| Compound | Symmetry | System | Theory | Remark | Result | expt. |
|---|---|---|---|---|---|---|
| CrTiHfN3 | P3m1 | - | r²SCAN | not the ground state | density of states within about 0.2 eV of the Fermi level 0.327 states/eV per atom; spin polarisation near the Fermi level -6.76 %; largest spin moment on one atom 2.381 μB | - |
| MgCu$_{5}$ | F-43m, #216 | Zn dopant on a Mg site, substitution level 1/4 | GGA-PBEsol | - | density of states within about 0.4 eV of the Fermi level 0.336 states/eV per atom | - |
| MnCo$_{2}$Ge | Fm-3m, #225 | Al dopant on a Mn site, 25% Al substitution | OFR2 | - | density of states within about 0.4 eV of the Fermi level 0.321 states/eV per atom; spin polarisation near the Fermi level 75.36 %; net spin moment of the cell 16.03 μB; largest spin moment on one atom 3.085 μB | - |
| YIrGa | Pnma, #62 | - | HLE17 | - | density of states within about 0.4 eV of the Fermi level 0.600 states/eV per atom | - |
| CaBe$_{2}$N$_{2}$ | I4/mcm, #140 | (100) face, 8.3 Å slab | r²SCAN | - | surface energy 2.55 J/m² | - |
| MnNi$_{2}$Zn | P4/mmm, #123 | Mo dopant on a Mn site, substitution level 1/8 | GGA-PBEsol | - | density of states within about 0.4 eV of the Fermi level 0.603 states/eV per atom; spin polarisation near the Fermi level -13.52 %; net spin moment of the cell 33.47 μB; largest spin moment on one atom 3.447 μB | - |
| Nb2MoCu | P4/mmm | neutral Cu-on-Nb antisite, 32-atom cell, from the pure elements | GGA-PBEsol | - | formation energy 0.96 eV | - |
| ε-FeSi | P213 | Na substituting for Fe, 1 in 16 | GGA-PBEsol | doubtful | substitution energy 4.08 eV | - |
| La$_{2}$PdSi$_{3}$ | Fmmm, #69 | Ca dopant on a La site (next to 4 Pd and 8 Si), substitution level 1/8 | HSE06 | - | density of states within about 0.4 eV of the Fermi level 0.346 states/eV per atom | - |
| SrRhIrGe$_{2}$ | I-4m2, #119 | neutral vacancy on the Ge sublattice, 25 atoms per supercell | rev-vdW-DF2 | - | density of states within about 0.4 eV of the Fermi level 0.410 states/eV per atom | - |
| PtZn$_{2}$Al | P6$_{3}$/mmc, #194 | neutral Pt-on-Zn antisite, 32-atom supercell, referenced to the pure elements | HSE06 | doubtful: it includes the strain energy of another functional's geometry | formation energy -0.61 eV | - |
| PbTe | P6$_{3}$/mmc, #194 | - | N12 | - | volume 34.7 Å³ per atom | PbTe (Fm-3m): volume = 33.90 Å³/atom (diffraction) |
| C15 NbCo2 | Fd-3m | La substituting for Nb, 1 in 8 | GGA-PBEsol | - | density of states within about 0.4 eV of the Fermi level 1.398 states/eV per atom | - |
| MgPbP$_{2}$ | I-42d, #122 | - | r²SCAN | - | bulk modulus 55 GPa | - |
| SrHOBr | C2/m, #12 | - | GGA-PBEsol | - | calculated widest gap near the Fermi level 4.290 eV; calculated gap between filled and empty levels 4.290 eV | - |
| MgCd4ZnS6 | Pm | neutral S-on-Cd antisite (site 3 of 4), 24-atom cell | HSE06 | - | calculated widest gap near the Fermi level 2.012 eV; calculated gap between filled and empty levels 2.012 eV | - |